Simulation summary

[HSE] scandium aluminate (ScAlO3) (space group R3c): volume = 9.8 Å^3/atom; vs experiment: ScAlO3 (Pnma): volume 9.30 Å³/atom (diffraction)
[GGA-PBE] PbPd5Pt4 (space group Cmmm): E_form = -0.10 eV atom⁻¹
[r2SCAN+U] CrLaO6Sb (space group C2): E_form = -2.47 eV atom⁻¹
[r2SCAN+rVV10] Tl2EuF8 (space group I4/mmm): crystal density = 7.16 g/cm³, E_coh = 3.97 eV atom⁻¹, DOS at E_F = 0.57 per eV per atom
[r²SCAN] thallium(I) tetrafluoroborate (TlBF4) (space group Fm-3m): crystal density = 4.35 g/cm³, ΔE vs. competing phases = 101 meV atom⁻¹, E_coh = 4.70 eV atom⁻¹
[r²SCAN] potassium beryllium fluoroborate (KBe2(BO3)F2) (space group R32): electronic contribution to the dielectric constant from r2SCAN = 2.15
[HSE] CuLiSe (space group P4/nmm): computed energy band gap = 1.76 eV
[r2SCAN+rVV10] BaMg2O8V2 (space group R-3): E_form = -3.00 eV atom⁻¹
[r2SCAN+U] NaO10V4 (space group Pna21): crystal density = 4.02 g/cm³, ΔE vs. competing phases = 29 meV atom⁻¹
[r²SCAN] Na2In2GeSe6 (space group Cc): electronic contribution to the dielectric constant from r2SCAN = 5.28
[HSE] CuF6Pb (space group P-1): computed smallest direct band-gap energy E_g,dir = 2.84 eV
[GGA-PBE] Ta5Al3B (space group P63/mcm): volume = 15.8 Å^3/atom
[r2SCAN+U+rVV10] CrF4Rb2 (space group P21/c): volume = 18.3 Å^3/atom
[r²SCAN] IrOsW (space group Pnma): crystal density = 21.45 g/cm³, ΔE vs. competing phases = 84 meV atom⁻¹, E_coh = 7.90 eV atom⁻¹, DOS at E_F = 0.68 per eV per atom
[r²SCAN] CuNi2Zn (space group P4/mmm): volume = 11.2 Å^3/atom
[HSE06+D3] CsTlO2 (space group C2/c): computed smallest direct band-gap energy E_g,dir = 2.28 eV, crystal density = 7.22 g/cm³, ΔE vs. competing phases = -15 meV atom⁻¹
[HSEsol] Cs2Pt3S4 (space group Fmmm): magnetic moment = 0.00 μB per atom
[HSE] BaSb2O6 (space group P-31m): computed smallest direct band-gap energy E_g,dir = 4.94 eV
[r2SCAN+U] pyrochlore manganese pyroantimonate: crystal density = 5.89 g/cm³, ΔE vs. competing phases = 33 meV atom⁻¹
[r2SCAN+rVV10] GdKO2 (space group R-3m): E_form = -2.97 eV atom⁻¹
[r²SCAN] strontium nitride fluoride (Sr2NF) (space group R-3m): crystal density = 4.59 g/cm³, E_coh = 4.39 eV atom⁻¹
[r2SCAN0] elpasolite-type AlF6NaRb2: magnetic moment = 0.00 μB per atom
[r²SCAN] CrLi2NbO4 (space group P63/mmc): computed energy band gap = 1.63 eV
[r2SCAN+rVV10] O4TaV (space group I41md): E_form = -2.99 eV atom⁻¹